First-principles data

Compound, Symmetry, Case, measured, Functional, Remark, Result
Ga₂GeIn₂O₈, "C2/m, monoclinic", -, -, PBEsol+D3, -, CBM effective mass 0.23 m₀
C8H20AuF6N4P, C2/m, at 4 GPa, "C8H20AuF6N4P (C2/m) at ambient pressure: volume = 9.40 Å³/atom (90 K, diffraction)", r²SCAN+D3(BJ), -, volume 7.7 A^3/atom
Ba2Mg4CoPt, Amm2, Amm2 order with 44% unlike pairs, -, DFT (r2SCAN), -, net magnetic moment μ 0.19 μ_B/atom
TiHfIn, P4/nmm, -, -, PBEsol+DMFT, -, maximum PM-phase persistent d-shell moment 0.257 Bohr magnetons; maximum equal-time d-shell moment 1.651 Bohr magnetons; quasiparticle mass enhancement 1/Z 1.159
AgBaO₄Sb, "P-42c, tetragonal", -, -, TASK, -, calculated band gap 2.81 eV
C₂GeSi₇, "Imm2, orthorhombic", -, -, DFT (r2SCAN), -, longest Ge bond length in the first coordination shell 2.322 Å
C15 Ni₂Sc, -, +1% [001] uniaxial strain, -, DFT (r2SCAN), -, average DOS within approximately ±0.2 eV of the Fermi level 0.687 states/eV per atom; strain energy per atom 0.563 meV atom⁻¹; longitudinal stress in uniaxial tension (+) or compression (−) 1.345 GPa
Se₈Te₂W₅, "P3m1, trigonal", -, -, DFT (r2SCAN), -, average DOS within approximately ±0.4 eV of the Fermi level 0.416 states/eV per atom
AsB₇N₃P₃, "Imm2, orthorhombic", under 8 GPa, -, hybrid DFT (HSE06), -, a 2.924 Å; b lattice parameter 2.931 Å; length of lattice vector c 29.00 Å; ρ 3.815 g/cc; mean nearest-neighbour (NN) spacing 1.762 Å; shortest P–neighbor distance in the first coordination shell 1.854 Å
Se₄Te₂V₃, "P3m1, trigonal", in the ferromagnetic phase, -, rev-vdW-DF2, -, average DOS within approximately ±0.4 eV of the Fermi level 0.600 states/eV per atom; spin polarization ratio near the Fermi energy -21.81 %; maximum spin magnetic moment on a single atom 0.897 Bohr magnetons
As₂HfTi₂Zr, "Cmcm, orthorhombic", -, -, vdW-DF-cx, doubtful: it includes the strain energy of another functional's geometry, energy per atom referenced to the I4mm atomic arrangement 0.116 meV atom⁻¹
Ba₂GeO₆Zr, "P4/mmm, tetragonal", -, -, evGW0@PBEsol, -, strong-absorption edge at α = 10 × 10⁴ cm⁻¹ 6.215 eV; reflectivity at 589 nm 11.38 %; refractive index at 589 nm 2.018; extinction coefficient at 589 nm 0.000; refractive index at 193 nm 2.647; extinction coefficient at 193 nm 0.249
calcium tungstate, "R-3m, rhombohedral", -, -, hybrid DFT (HSE06), -, calculated band gap 3.11 eV
Ba₃NiO₄, "R-3c, rhombohedral", -, -, DFT (r2SCAN), -, volume 18.4 A^3/atom
CrSbZr, "Pnma, orthorhombic", -, -, DFT (r2SCAN), -, ΔE_f -0.47 eV atom⁻¹
Fe₂Ni₃Pd₂, "C2/m, monoclinic", "under biaxial strain of +1.6% in the (001) plane, other dimensions fixed", -, DFT (r2SCAN), -, average DOS within approximately ±0.2 eV of the Fermi level 0.814 states/eV per atom; spin polarization ratio near the Fermi energy -67.70 %; maximum spin magnetic moment on a single atom 3.169 Bohr magnetons
CoIr₂Nb, "Cmcm, orthorhombic", -, -, hybrid DFT (HSE06), -, calculated band gap 0.00 eV
BaIn₃Mg, "I-4m2, tetragonal", under 2 GPa, -, DFT (PBEsol), -, average DOS within approximately ±0.2 eV of the Fermi level 0.309 states/eV per atom
Bi₂InSn₂Tl, "Cm, monoclinic", -, -, PET-OMat-S (machine-learned potential), -, volume 30.3 A^3/atom
SrCuNiP2, F222, I-4m2 order, -, DFT (r2SCAN), -, calculated band gap 0.00 eV
As₄CdFeGe₂, "I-4, tetragonal", -, -, MACE-MPA-0 (machine-learned potential), -, K_0 52 GPa
AgNi₂Sn, "Ama2, orthorhombic", -, -, DFT (r2SCAN), -, calculated band gap 0.00 eV
SbB3N4, Cm, -, -, DFT (PBEsol), -, volume 9.8 A^3/atom
Cd₂Pb₂S₃Te, "R3m, rhombohedral", -, -, hybrid DFT (HSE06), -, ΔE_f -0.50 eV atom⁻¹
Mn₃MoO₆, "R-3, rhombohedral", -, -, optB88-vdW+U, -, net magnetic moment μ 1.50 μ_B/atom
Au5Ag4Sb, P3m1, at 8 GPa, -, PET-OMat-S (machine-learned potential), -, volume 19.5 A^3/atom
Li₂Ni₅Sn, "I4/mmm, tetragonal", -, -, DFT (PBEsol), -, minimum optical phonon frequency ω_min at the Γ point (imaginary modes negative) 91.23 cm-1
Nb₂Si₄TaW₄Zr, "Amm2, orthorhombic", -, -, optB86b-vdW, -, average DOS within approximately ±0.4 eV of the Fermi level 0.708 states/eV per atom
AsBaCdF, "P4/nmm, tetragonal", -0.75% [001] uniaxial strain, -, DFT (PBEsol), -, volume 22.7 A^3/atom
SnPt2S3Se3, P3m1, -1.6% biaxial strain in the (0001) plane, -, DD-RSH-CAM+SOC, -, calculated band gap 1.10 eV
stannous chloride, "Fm-3m, cubic", -, SnCl2 (Pnma): volume = 26.49 Å³/atom (diffraction), DFT (LDA), -, volume 25.4 A^3/atom
corundum-type gallium oxide, -, shear strain of +1.5% between the [0001] and [11-20] directions, "Ga2O3 (R-3c): refractive index = 2.01 (film, 269 nm, at 633 nm, spectroscopic ellipsometry)", HSE06+BSE, -, refractive index at λ = 589 nm from the Bethe–Salpeter equation 2.088